Simulation summary

formula, space group, system, method, conduction band minimum below the vacuum level [eV], measured
β-Ga₂O₃(100) surface, "C2/m, monoclinic", 6.0 Å thick film, HSE06@PBE, 4.45, "electron affinity 4 eV (single crystal, (100) face, photoemission spectroscopy)"
ordered In₀.₅Al₀.₅Sb(11-20) surface, "R3m, rhombohedral", 4.5 Å thick film, GGA-PBEsol, 3.78, -